DFT results

1. InGa₃Al₂N₆ [P3m1, #156]: SCAN CBM effective mass 0.21 m_e
2. CsCdBr3 [P63/mmc], +1% uniaxial strain along [11-20]: DFT-PBE cell length a 7.895 Å, c lattice constant 6.905 Å, theoretical density 4.292 g/cm^3, mean NN distance 3.041 Å, shortest Cd nearest-neighbour distance 2.813 Å, largest Cd–ligand distance in the first coordination shell 2.819 Å; vs observed: unstrained CsCdBr3 (hexagonal, P63/mmc): a = 7.681, c = 6.726 Å, density 4.77 g/cm³
3. In3P2Sb [P3m1]: DFT-r2SCAN cell length a 4.323 Å, c lattice constant 10.65 Å, theoretical density 5.089 g/cm^3, mean NN distance 2.599 Å
4. CoNiGeSi [P21], -2% biaxial strain in the (001) plane: revPBE average DOS within approximately ±0.2 eV of the Fermi level 0.432 states/eV per atom
5. Pb₃Tl₂O₅F₂ [I4/mmm, #139]: SevenNet-l3i5 (machine-learned potential) volume per atom 17.5 A^3/atom
6. half-Heusler MnPdSb, FM: DFT-PBEsol average DOS within approximately ±0.4 eV of the Fermi level 0.310 states/eV per atom, spin polarisation of the electronic states near the Fermi level 47.23 %, largest atomic spin magnetic moment 3.932 Bohr magnetons; vs observed: MnPdSb (F-43m): ordered moment 3.95 μB (for Mn, XMCD sum rules)
7. cubic VFeSb, constrained to the NbFeSb lattice: DFT-r2SCAN (remark: doubtful) mean NN distance 2.565 Å, mean distance d_avg of the 4 nearest atoms from the V site 2.565 Å
8. BaEuNi₄P₄ [C2/m, #12]: PET-OMat-S (machine-learned potential) modulus of rigidity (Hill average) 29.35 GPa, Young's modulus E in the Hill approximation 77.49 GPa
9. NaSbO3 [Cmcm]: DFT-PBEsol hole effective mass (harmonic mean over directions) 1.493 m_e, total energy with respect to the Pnma structure 12.19 meV per atom
10. ordered Sn₀.₂₅Ge₀.₃₇₅Si₀.₃₇₅ [P3m1, #156]: MACE-MPA-0 (machine-learned potential) (remark: without LO-TO splitting) highest phonon wavenumber at q = 0 (without LO–TO splitting) 323 cm⁻¹
11. Ni₃AgN [P4/mmm, #123], constrained to the Mn₃AgN lattice: DFT-PBEsol theoretical band gap Eg 0.00 eV
12. ordered Ru₂Ge₀.₅Si₀.₅ [P-6m2, #187]: DFT-PBE volume per atom 13.8 A^3/atom
13. ScFeO₃ [R3c, #161]: DFT-PBEsol (remark: doubtful) spin polarisation of the electronic states near the Fermi level -98.02 %
14. Ta₃VO₁₀ [Amm2, #38]: DFT-PBEsol formation energy -2.66 eV/atom
15. wurtzite AlN, (10-10) plane strained biaxially by -2.4%: GW (G0W0 from PBE) theoretical direct band gap 5.805 eV; vs observed: unstrained AlN (P63mc): band gap 6.02 eV (298 K, direct)
16. hcp Cd [P6₃/mmc, #194]: CHGNet 0.3.0 (machine-learned potential) modulus of rigidity (Hill average) 4.17 GPa, Young's modulus E in the Hill approximation 12.08 GPa, C11 49.21 GPa, C12 42.42 GPa, C13 30.75 GPa, C33 47.62 GPa; vs observed: shear modulus 25.1 GPa, Young's modulus 61.8 GPa (single crystal, Hill average of measured single-crystal constants), C11 116 GPa (hexagonal, single crystal, 298 K), C12 39.5 GPa (hcp, single crystal, 300 K, adiabatic), C13 40.53 GPa (hcp, single crystal, 300 K, adiabatic), C33 50.85 GPa (single crystal, 300 K)
17. Ta₂O₅ [Cmmm, #65], uniaxial [010] strain of +1.5%: DFT-PBEsol theoretical band gap Eg 2.16 eV; vs observed: unstrained Ta2O5 (phase not stated): band gap 4.0 eV (approximate)
18. antifluorite Na₂Se, uniaxial [001] strain of +1%: MACE-MPA-0 (machine-learned potential) E_strain 0.332 meV per atom, longitudinal stress in uniaxial tension (+) or compression (−) 0.399 GPa
19. ScFeGe [P-62m, #189], (10-10) in-plane biaxial strain of +1%, no out-of-plane cell relaxation: DFT (LDA) magnetization M 0.56 μ_B/atom
20. TiSn₂S₆ [P-3m1, #164], external pressure of 3 GPa: rev-vdW-DF2 cell length a 3.559 Å, c lattice constant 16.55 Å, theoretical density 4.368 g/cm^3, mean NN distance 2.519 Å, mean distance d_avg of the 6 nearest atoms from the Ti site 2.453 Å
21. HfSSe [P3m1, #156], (0001) in-plane biaxial strain of -3.6%, no out-of-plane cell relaxation: DFT-HSE06 (remark: doubtful: the step to a band edge, which was taken from another method's bands, may not hold here) theoretical direct band gap 1.804 eV
22. NiSi₃P₄ [I-42m, #121], external pressure of 4 GPa: DFT-PBEsol theoretical band gap Eg 0.25 eV
23. HfCoNi₂Si₄ [Pm, #6], uniaxial [100] strain of +2%: WC average DOS within approximately ±0.2 eV of the Fermi level 0.416 states/eV per atom
24. Sn₂GeSi₃N₈ [Pm, #6], (001) plane strained biaxially by +2.25%: revPBE+D3(BJ) CBM effective mass 0.32 m_e